DFT results

Rb4ClBr3 (space group Pm-3m, cubic), -1.2% [110] uniaxial strain; PBEsol+D3(BJ); lowest zone-center optical phonon frequency (negative if imaginary) 29.00 1/cm
CoAsS4 (space group C2/m, monoclinic); MS-PBEl; me* 1.88 m_e
Sc2B2O4SeS (space group Cm); SevenNet-0 (machine-learned potential); E_f -2.4 eV/atom
AlN (aluminum nitride) (space group Fm-3m, cubic), under biaxial strain of -1.2% in the (001) plane; HISS; calculated lowest direct bandgap 8.523 eV; vs measured: AlN (F-43m): smallest direct gap 5.93 eV (film, spectroscopic ellipsometry)
SnZr3STe7 (space group P3m1, trigonal), under biaxial strain of -2.4% in the (0001) plane; LDA; density of electronic states g(E) within roughly 0.4 eV on either side of the Fermi level 0.398 states/eV per atom
Ir7In (space group Fm-3m, cubic); PET-OMat-S (machine-learned potential) (remark: without LO-TO splitting); highest phonon wavenumber at q = 0 (without LO–TO splitting) 223 1/cm
SrAl2Y (space group Fm-3m, cubic); r²SCAN; bulk resistivity at room temperature 31 μΩ·cm
Pb3Zr2SnO9 (space group P3m1); HSE; theoretical density 8.232 g cm⁻³; mean NN distance 2.109 Å; a-axis lattice constant 5.846 Å; lattice parameter c 7.269 Å; ⟨dNN⟩ (Sn site, 6-fold coordination) 2.068 Å
SnTe2 (space group P-3m1); rVV10; density of electronic states g(E) within roughly 0.4 eV on either side of the Fermi level 0.640 states/eV per atom; highest Γ-point phonon frequency of the simulation cell 128.3 1/cm
Ta2CuAl (space group I4/mmm, tetragonal); SOGGA; mean atomic volume 15 Å^3/atom
Ba2ZnCuP2 (space group P-6m2, hexagonal); r2SCAN+rVV10; mean atomic volume 24 Å^3/atom
Cd2Hg2ZnSe5 (space group R3m, rhombohedral), under biaxial strain of +2.4% in the (10-10) plane; Stillinger-Weber (force field); total energy per atom referenced to zero strain 9.022 meV per atom; mean in-plane stress σ∥ (positive = tensile) 2.219 GPa
Ta2SiP3 (space group P-4m2, tetragonal); GGA-PBEsol; theoretical density 9.100 g cm⁻³; mean NN distance 2.543 Å; a-axis lattice constant 3.408 Å; lattice parameter c 7.586 Å; ⟨dNN⟩ (Ta site, 9-fold coordination) 2.612 Å
Ni3PdIn8 (space group Pm-3m, cubic); r²SCAN; a-axis lattice constant 6.225 Å; theoretical density 8.268 g cm⁻³; mean NN distance 2.685 Å
TiMo2Ga9 (space group Fmmm, orthorhombic); HSE; mean atomic volume 15 Å^3/atom
Sr2PbSnO6 (space group P21/c, monoclinic); r2SCAN+rVV10; me* 0.48 m_e
In2Ga3P3Se3 (space group Pmm2, orthorhombic); GGA-PBEsol; transverse elastic wave velocity in the polycrystal 2.368 km s⁻¹; θD from the mean sound velocity 272.5 K
Mn4GaAl (space group Cmmm, orthorhombic); HSEsol; density of electronic states g(E) within roughly 0.2 eV on either side of the Fermi level 0.590 states/eV per atom
W2IrRu (space group I4/mmm, tetragonal); HSE12s; density of electronic states g(E) within roughly 0.2 eV on either side of the Fermi level 0.553 states/eV per atom; mean Fermi speed 7.476 10⁵ m/s; Hill shear modulus 184.7 GPa; Hill Young's modulus EH 474.5 GPa; elastic constant C11 510.4 GPa; elastic constant C12 333.0 GPa
ScInAlN3 (space group P3m1, trigonal); MS-B86bl; E_f -0.8 eV/atom
NbTa2Mo3 (space group Amm2, orthorhombic), constrained to the NbW2Mo3 lattice; r²SCAN; e-ph coupling constant 0.316; 300 K electron mean free path 13.09 nm
Al4PAsSb2 (space group R3m, rhombohedral), +1.2% shear, axes [1-100] and [11-20]; CAM-B3LYP+SOC; calculated lowest direct bandgap 3.605 eV; total energy per atom referenced to zero strain 0.537 meV per atom; shear component of the stress tensor 0.565 GPa
LiTaRuGe (space group F-43m, cubic); PET-MAD-S 1.6+D3(BJ) (machine-learned potential); E_f -0.4 eV/atom
SrZn2F6 (space group C2/m, monoclinic), (001) in-plane biaxial strain of +2.4%, no out-of-plane cell relaxation; DD-r2SCANH; calculated lowest direct bandgap 10.89 eV